Calculated properties

K2SnH5F [I4mm] | PBEsol | volume: 15.1 Å³ per atom
GaNiRu2Zr4 [No. 166], +1.6% uniaxial strain parallel to [0001] | PBEsol | volume: 17.1 Å³ per atom
ZnMg5Se3Te3 [No. 156], (11-20) biaxial strain, ε = -1.5% | r2SCAN | volume: 28.6 Å³ per atom
Ge3Sn [No. 225] | WC | volume: 20.3 Å³ per atom
SnCu4GeTe6 [No. 8], +0.5% uniaxial strain parallel to [010] | PBEsol | volume: 27.2 Å³ per atom
ZnNi2Sc3 [No. 123] | LDA | volume: 15.3 Å³ per atom
1T-titanium disulfide, +1% uniaxial strain parallel to [0001] | LDA | volume: 17.4 Å³ per atom [observed: unstrained TiS2 (P-3m1): volume = 19.14 Å³/atom (diffraction)]
In2GaAlO4 [I-4] | r2SCAN | volume: 15.3 Å³ per atom
Os4LaAs12 [No. 204] | PET-OMAD-S (machine-learned potential) | volume: 18.3 Å³ per atom
cadmium selenide (CdSe) [No. 217] | LDA | volume: 35.0 Å³ per atom [observed: CdSe (P63mc): volume = 28.05 Å³/atom (diffraction)]
Ta2TiGe2 [No. 127] | SCAN | volume: 16.0 Å³ per atom
PbZn2As3 [No. 8] | PBEsol (remark: doubtful: it relaxed to a cell whose proportions differ from the given one's by over 8%) | volume: 24.6 Å³ per atom
Sn2Pb3MgSe6 [No. 156], -1% uniaxial strain parallel to [11-20] | PBEsol | volume: 26.3 Å³ per atom
PtTiSi2 [No. 47], -2% uniaxial strain parallel to [010] | PBEsol | volume: 13.9 Å³ per atom
Al2Mo5Ti [No. 115] | SCAN | volume: 15.2 Å³ per atom
Sr4Ba2N3H3 [No. 12], (010) biaxial strain, ε = +0.5% | PET-MAD-S 1.6 (machine-learned potential) | volume: 21.0 Å³ per atom